Computed values

Task: estimate the DFT-LDA result for ordered Mg0.5Zn0.5O (P3m1) (+4.5% uniaxial strain along [0001]).
Answer: electron effective mass 0.25 m0

Task: estimate the GGA-PBEsol result for cubic cadmium difluoride (at 6 GPa) (remark: without LO-TO splitting).
Answer: highest optical phonon frequency at Γ 332 1/cm
Experiment gives CdF2 (Fm-3m) at ambient pressure a highest zone-centre phonon of 315 cm⁻¹ (300 K, Raman scattering).

Q: What does GGA-PBEsol give for zircon-type ZrSiO4 (at 10 GPa)?
A: The unit-cell parameter a is 6.514 angstrom, the lattice parameter c is 5.928 angstrom, the crystal density is 4.840 g/cc, the average distance from each atom to its closest neighbor is 1.695 angstrom, the distance from silicon to the closest atom in its first coordination shell is 1.617 angstrom and the first-shell Si bond distance (max.) is 1.617 angstrom.
When ZrSiO4 (I41/amd) at ambient pressure is measured, a = 6.605, c = 5.998 Å (synchrotron powder X-ray diffraction). When ZrSiO4 (zircon, I41/amd) at ambient pressure is measured, the density is 4.6 g/cm³ (298 K).

Task: estimate the GGA-PBEsol result for In2AlP2Sb (P3m1).
Answer: average volume per atom 26 Å3/atom

Task: estimate the PET-OMAD-S (machine-learned potential) result for CdBeSSe (R3m).
Answer: elastic stiffness c44 22.95 GPa, νH 0.317, longitudinal sound velocity vl (polycrystalline) 4.625 km s⁻¹, transverse sound velocity vt of the polycrystalline aggregate 2.395 km s⁻¹ and ΘD (elastic) 291.0 K

Task: estimate the GGA-PBEsol result for KNbO2 (P63/mmc).
Answer: crystal density 5.477 g/cc, average distance from each atom to its closest neighbor 2.257 angstrom, unit-cell parameter a 2.998 angstrom, lattice parameter c 12.78 angstrom and average K-site bond length (6 nearest neighbors) 2.588 angstrom

Q: What does HSE06 hybrid DFT give for Al2BAs3 (I-4m2)?
A: The computed E_gap is 1.5 eV.

Q: What does rVV10 give for B2 ScPt (Pm-3m)?
A: The average volume per atom is 18 Å3/atom.
Measurements on it find a volume of 17.45 Å³/atom (diffraction).

Task: estimate the GGA-PBEsol result for TaRuN (P4/nmm).
Answer: crystal density 13.90 g/cc, average distance from each atom to its closest neighbor 2.116 angstrom, unit-cell parameter a 2.999 angstrom, lattice parameter c 7.868 angstrom and first-shell ⟨d⟩ at the Ru site 2.098 angstrom

Task: estimate the rev-vdW-DF2 result for KSnP (P63mc).
Answer: compression modulus 28 GPa

Q: What does DFT-LDA give for ordered Rb0.75Na0.25Br (Pm-3m)?
A: The average volume per atom is 35 Å3/atom.

Task: estimate the GGA-PBEsol result for NiB (Cmcm) (+3% biaxial strain in the (001) plane).
Answer: electrical resistivity at 300 K 11 micro-ohm cm
Measurements on unstrained NiB (Cmcm) find a resistivity of 50 μΩ cm (295 K).

Task: estimate the PW91 result for ZrTaGe2 (P4/mmm).
Answer: formation enthalpy -0.3 eV per atom

Task: estimate the PET-OMAD-S (machine-learned potential) result for Pt2CuAl (P4/mmm).
Answer: Hill-averaged shear modulus GH 84.88 GPa, Young's modulus (Voigt–Reuss–Hill average) 222.9 GPa, elastic stiffness c11 306.0 GPa, elastic stiffness c12 141.4 GPa, elastic stiffness c13 159.3 GPa and elastic stiffness c33 259.0 GPa

Task: estimate the r2SCAN meta-GGA result for VAl2 (P6/mmm).
Answer: DOS near EF (about ±0.2 eV) 0.905 states/eV per atom, avg. Fermi velocity vF 2.450 10⁵ m/s, ħω_p (directional average) 3.679 eV, ħω_p,ab 3.653 eV, ωp ∥ c 3.731 eV and direction-averaged ρλ 11.42 10⁻¹⁶ Ω m²

Task: estimate the r2SCAN+SOC result for B2 rhodium aluminide (Pm-3m).
Answer: average volume per atom 13 Å3/atom